Computed values

formula; space group; system; method; result; measured
NiAs-type MgTe; -; uniaxial strain ε = -0.5% along [11̄00]; GLLB-SC; theoretical smallest direct gap 3.542 eV; unstrained MgTe (F-43m): band gap = 3.5 eV (quoted in the Experimental column of Table 1)
Ge₂In₄La₂Rh; No. 139; -; PBEsol; formation energy -0.60 eV/atom; -